Computed values

Q: What does DFT (r2SCAN) give for Li<sub>4</sub>FeAl<sub>3</sub>O<sub>8</sub> (space group R-3m)?
A: The calculated E<sub>CBM</sub> − E<sub>VBM</sub> over the mesh k-points only (may exceed the true E<sub>g</sub>, taken as 0 if below 0.1 eV) is 1.41 eV.

Task: estimate the MACE-MPA-0 (machine-learned potential) result for CdNiO2 (space group R-3m).
Answer: lowest zone-center optical phonon frequency (negative if imaginary) 132.8 cm^-1

Q: What does DFT (PBEsol) give for Li<sub>2</sub>FeO<sub>3</sub> (space group C2/m) (-1% biaxial strain in the (001) plane) (remark: doubtful: the average over energy may be far from the value at the Fermi level itself, and can even change the other way)?
A: The spin polarization P close to the Fermi level is -99.64 %.

Q: What does rev-vdW-DF2 give for MoSn2S6 (space group R-3) (-1% uniaxial strain along [0001])?
A: The energy relative to the unstrained structure is 0.158 meV atom⁻¹ and the tension-positive uniaxial stress is -0.254 GPa.

As measured, NbAs (I41md) has a bulk modulus of 179.6 GPa (tetragonal, powder, 300 K, high-pressure XRD).
Q: What does DFT (PBE) give for NbAs (space group I41md)?
A: The B<sub>0</sub> is 159 GPa.

In experiments on Ge (Fd-3m), the volume is 22.64 Å³/atom (298 K, diffraction).
Task: estimate the PET-OMat-S (machine-learned potential) result for 4H-Ge (space group P63/mmc).
Answer: cell volume per atom 24.0 Å^3/atom

Q: What does DFT (PBE) give for PtSi (space group P6<sub>3</sub>mc) (remark: doubtful: it includes the strain energy of another functional's geometry)?
A: The energy relative to the P213 phase is 77.85 meV atom⁻¹.

Q: What does DFT (PBE) give for SnSi2CGe2 (space group Imm2)?
A: The largest Sn–ligand distance in the first coordination shell is 2.301 Å.

Q: What does PET-OMat-S (machine-learned potential) give for delafossite CuInO<sub>2</sub>?
A: The Hill-averaged shear modulus G<sub>H</sub> is 41.26 GPa, the Young's modulus E in the Hill approximation is 110.8 GPa, the elastic stiffness constant C<sub>11</sub> is 164.4 GPa, the elastic stiffness constant C<sub>12</sub> is 64.79 GPa, the elastic stiffness constant C<sub>13</sub> is 89.52 GPa and the elastic stiffness constant C<sub>33</sub> is 294.6 GPa.

Q: What does DFT (PBE) give for Ba1 Hf2 O6 Sr1 (space group No. 25) (+3% (100) biaxial strain) (remark: doubtful)?
A: The largest Sr–ligand distance in the first coordination shell is 3.295 Å.

Experiment gives SnO (P4/nmm) a volume of 17.48 Å³/atom (diffraction).
Q: What does DFT (PBE) give for SnO (space group Fm-3m)?
A: The cell volume per atom is 16.7 Å^3/atom.

Task: estimate the AM05 result for CuInSiO<sub>4</sub> (space group I2<sub>1</sub>2<sub>1</sub>2<sub>1</sub>) (at 3 GPa).
Answer: DOS near E<sub>F</sub> (about ±0.4 eV) 0.391 states/eV per atom

Q: What does DFT (r2SCAN) give for cristobalite-like BPO<sub>4</sub> (+0.75% biaxial strain in the (001) plane)?
A: The lowest zone-center optical phonon frequency (negative if imaginary) is 232.7 cm^-1.

Q: What does DFT (PBE) give for Sc2InAlN4 (space group R3m) (R3m order with 30% unlike pairs)?
A: The m<sub>h</sub>* (harmonic average over directions) is 0.632 m_0 and the E<sub>rel</sub> (reference: R-3m ordering, 40% unlike pairs) is -5.735 meV atom⁻¹.

In experiments on LiNbO2 (P63/mmc), a = 2.921, c = 10.459 Å (diffraction).
Task: estimate the DFT (PBE) result for LiNbO2 (space group P63/mmc).
Answer: unit-cell parameter a 2.919 Å, length of lattice vector c 10.52 Å, volumetric mass density 5.640 g/cm³ and mean nearest-neighbour (NN) spacing 2.134 Å

Q: What does PBE+U give for GdIr2Si (space group Pnma)?
A: The net spin moment is 1.75 Bohr magnetons per atom.

Task: estimate the PW91 result for TaMo3 (space group Cmmm).
Answer: DOS near E<sub>F</sub> (about ±0.2 eV) 0.485 states/eV per atom and avg. Fermi velocity v<sub>F</sub> 6.704 10⁵ m/s

Task: estimate the GW (G₀W₀@PBE) result for GaAl2P2As (space group Imm2).
Answer: calculated smallest direct gap 2.365 eV

Q: What does DFT (PBE) give for LiMnSeTe (space group Cm) (-1.5% uniaxial strain along [100])?
A: The net spin moment is 0.00 Bohr magnetons per atom.

Task: estimate the vdW-DF-C09 result for alpha-TiNBr.
Answer: lowest zone-center optical phonon frequency (negative if imaginary) 74.03 cm^-1

Q: What does GFN1-xTB (tight binding) give for ordered Si<sub>0.625</sub>Ge<sub>0.375</sub> (space group P-43m) (remark: doubtful: the gap is so narrow that the bands may be inverted)?
A: The m<sub>h</sub>* (harmonic average over directions) is 0.244 m_0.

Task: estimate the RPBE result for MoAg (space group Cmmm).
Answer: DOS near E<sub>F</sub> (about ±0.2 eV) 0.740 states/eV per atom and avg. Fermi velocity v<sub>F</sub> 5.304 10⁵ m/s

Q: What does DFT (PBE) give for ordered Hf<sub>0.25</sub>Ti<sub>0.75</sub>Si<sub>2</sub> (space group C222) (-3.6% biaxial strain in the (001) plane)?
A: The unit-cell parameter a is 4.696 Å, the cell parameter along the b axis is 8.352 Å, the length of lattice vector c is 8.454 Å, the volumetric mass density is 5.476 g/cm³, the mean nearest-neighbour (NN) spacing is 2.485 Å and the shortest Si nearest-neighbour distance is 2.475 Å.

Task: estimate the DFT (PBE) result for TiCoNiAg (space group P4mm).
Answer: volumetric mass density 8.318 g/cm³, mean nearest-neighbour (NN) spacing 2.551 Å, unit-cell parameter a 3.043 Å, length of lattice vector c 5.895 Å and ⟨d⟩ from the Ag site to its 14 NNs 2.838 Å